DFT results

With Boltzmann equation in r2SCAN+rVV10, we obtain for CdBe2Se3 (Cmc21) (temperature: 300) a κ_l,avg (300 K, phonon BTE, r2SCAN) of 11.10 W/m·K, a lattice contribution to the thermal conductivity along the least conducting axis at 300 K, calculated by solving the BTE with the r²SCAN functional of 9.98 W/m·K, a max-to-min anisotropy ratio of the phonon thermal conductivity at 300 K from r²SCAN BTE calculations of 1.21, a mean relative spectral width of the phonon modes at 300 K from Boltzmann transport theory at the r²SCAN level of 0.70 % and a ratio of coherence conductivity κ_c to total lattice thermal conductivity κ_L at 300 K (BTE with the r2SCAN functional) of 1.29 %.

Calculations on tetragonal Li₂PbGeS₄ (I4̄2m) with r2SCAN+rVV10 yield a frequency of the highest optical mode at q = 0 neglecting LO–TO splitting of 394 cm-1, a position of the strongest IR band of 385 cm-1, a fraction of the total IR intensity in the strongest line of 51 %, an I_IR of the most intense line of 1966 km/mol per formula unit and a total IR intensity per unit volume of 23.37 km/mol per Å³.

Calculations on orthorhombic Ca₄CrN₄ (Pnma) with DFT-r2SCAN yield a calculated direct gap E_g^dir of 1.43 eV.

With r2SCAN+rVV10, we obtain for orthorhombic CaNi₃Zn₂ (Cmmm) a net spin moment of 0.00 μ_B/atom.

With r2SCAN+rVV10, we obtain for the (022̄1) surface plane of trigonal CoPdSb₂ (P3̄m1) a surface energy γ of 1.27 J/m².

With DFT-r2SCAN, we obtain for the (0001) surface plane of trigonal Nd₃N₂ (P3̄m1) a work function φ of 3.50 eV.

Calculations on In2Sb4S9 (P-3c1) with AMSET without the carriers' screening of phonons (r2SCAN's bands fitted to HSE06's, with spin-orbit coupling) yield a hole mobility at 600 K (AMSET) of 15 cm² V⁻¹ s⁻¹, a p-type PF_max (AMSET, 600 K) of 4.6 μW/(cm K²), an AMSET thermopower at 600 K for 10¹⁹ cm⁻³ hole doping of 314 μV/K, a maximum p-type thermoelectric figure of merit at 600 K (assumed κ_L) of 0.23, a hole drift mobility along the second-best axis at T = 600 K from AMSET of 11 cm² V⁻¹ s⁻¹ and a polar optical phonon scattering rate of holes in the pure crystal at 600 K of 180.2 per ps.

Calculations on orthorhombic Ba₃Sc(CO₃)F₇ (Cmcm) with perturbation theory (r2SCAN) yield a high-frequency dielectric constant ε_∞ used in the AMSET calculation of 2.5.

Calculations on orthorhombic Th₄ZnGa₃ (Amm2) with DFT-r2SCAN yield a theoretical density of 9.71 g/cc, an E_compound − E_competing phases of 6 meV atom⁻¹, a crystal binding energy relative to isolated atoms of 4.72 eV per atom and an electronic density of states at the Fermi level N(E_F) of 0.62 per eV per atom.

Calculations on rhombohedral In₃GaO₆ (R3̄) with DD-r2SCANH with spin-orbit coupling yield a calculated E_gap of 4.05 eV.

Calculations on cubic Ba₆ThO₈ (Fm3̄m) with DFT-r2SCAN yield a lattice thermal conductivity along the most conductive direction at 300 K (BTE, r2SCAN) of 1.58 W/m·K.

Calculations on tetragonal Ho₂Be₂GeO₇ (P4̄2₁m) with the Bethe-Salpeter equation for an X-ray absorption spectrum (on r2SCAN's bands) (remark: at one of O's 3 sites) yield a BSE absorption cross-section at the first O K-edge peak of 1.56 Mb.

Calculations on CsCl-type HfRu with DFT-r2SCAN yield a formation energy per atom of -0.86 eV per atom. In experiments on it, the formation enthalpy is -183.6 kJ/mol (calorimetry).

With an independent-particle absorption spectrum (r2SCAN, shifted to HSE06's gap), we obtain for AgPS (Pnma) (gap: HSE06, wavelength: 589, thickness: 500) a calculated absorption onset relative to the band gap of 0.26 eV, a refractive index at 589 nm of 3.14 and a birefringence Δn at 589 nm of 0.621.

With HSE06+D3, we obtain for orthorhombic Hf₂N₂S (Immm) a net spin moment of 0.00 μ_B/atom.

With DFT-r2SCAN, we obtain for the (110) surface plane of orthorhombic Au₂Cd₃In (Pmc2₁) a surface energy γ of 0.66 J/m².

Calculations on hexagonal Pd2Ge (P-62m) with r2SCAN, from the optical spectrum yield a Drude plasma frequency of 4.89 eV.

With Boltzmann equation in PET-OMat, on a structure that the potential relaxed and DFT didn't, we obtain for orthorhombic BeGa₂O₄ (Pnma) (temperature: 300) an orientationally averaged κ_ph at T = 300 K from the BTE with MLIP force constants of 8.00 W/m·K, a phonon thermal conductivity in the direction of highest conductivity at 300 K from Boltzmann transport calculations with an ML potential of 10.27 W/m·K, a κ_L along the lowest-κ direction at 300 K (MLIP, BTE) of 5.39 W/m·K, a max/min LTC anisotropy at 300 K (MLIP-BTE) of 1.91, a MLIP-BTE average κ_lat at 300 K with no isotope scattering of 8.05 W/m·K and an avg. phonon linewidth/frequency (300 K, BTE, ML potential) of 1.80 %.

Calculations on orthorhombic KSn₃As₃ (Pnma) with r2SCAN+rVV10 yield a volume per atom of 29.0 Å³/atom.

With DFT-r2SCAN, we obtain for tetragonal NpBi₃ (I4/mmm) a net spin moment of 0.00 μ_B/atom.

With DFT-r2SCAN, we obtain for Sc4SiSe3 (I4/mmm) a volume per atom of 20.4 Å³/atom.

Calculations on orthorhombic Dy₆Fe₂In (Immm) with DFT-r2SCAN (remark: 4f moments left out; the magnetic order is undecided) yield a net spin moment of 0.25 μ_B/atom.

Calculations on orthorhombic BaSr₂O₃ (Immm) with DFT-HSE06 yield a volume per atom of 18.5 Å³/atom.

With r2SCAN+rVV10, we obtain for the (512̄) surface plane of monoclinic RbBi₄Se₇ (C2/m) a surface energy γ of 0.33 J/m².

With DFT-r2SCAN, we obtain for cubic LiPt₇ (Fm3̄m) a volume per atom of 14.8 Å³/atom. In experiments on it, the volume is 14.41 Å³/atom (diffraction).

Calculations on orthorhombic CeMg₂Rh (Cmcm) with DFT-r2SCAN (remark: the magnetic order is undecided) yield a maximum magnetic moment on an individual atom of 0.86 μB, a J_s of 0.01 T, an absolute value of the spin polarization at E_F of 0.00 % and an energy of the lowest non-ferromagnetic order relative to the ferromagnetic state of -2 meV per magnetic atom.

Calculations on B2 IrAl (Pm-3m) with DFT-r2SCAN yield a rigidity modulus of 131 GPa and a Young's modulus of 334 GPa.

With Boltzmann equation in r2SCAN, we obtain for rhombohedral MgGa₁₀O₁₆ (R3m) a ratio of coherence conductivity κ_c to total lattice thermal conductivity κ_L at 300 K (BTE with the r2SCAN functional) of 7.68 %, a max-to-min anisotropy ratio of the phonon thermal conductivity at 300 K from r²SCAN BTE calculations of 1.08, a lattice contribution to the thermal conductivity along the least conducting axis at 300 K, calculated by solving the BTE with the r²SCAN functional of 12.60 W/m·K, a mean relative spectral width of the phonon modes at 300 K from Boltzmann transport theory at the r²SCAN level of 1.66 %, a κ_l,avg (300 K, phonon BTE, r2SCAN) of 12.95 W/m·K and a direction-averaged κ_L (r2SCAN, 300 K, 20 nm grains) of 3.32 W/m·K.

Calculations on CuNiS2 (Cmc21) with r2SCAN+rVV10 yield a theoretical density of 4.80 g/cc, an E_compound − E_competing phases of 33 meV atom⁻¹, a crystal binding energy relative to isolated atoms of 4.17 eV per atom and an electronic density of states at the Fermi level N(E_F) of 0.16 per eV per atom.

Calculations on MgTi4Co5 (P4/mmm) with DFT-r2SCAN yield a bulk elastic modulus of 129 GPa.

Calculations on beta-USi₂ (P6/mmm) with DFT-r2SCAN yield a bulk elastic modulus of 104 GPa.

Calculations on monoclinic Li₂SnSe₃ (Cc) with r2SCAN+rVV10 yield a lattice thermal conductivity along the most conductive direction at 300 K (BTE, r2SCAN) of 3.72 W/m·K.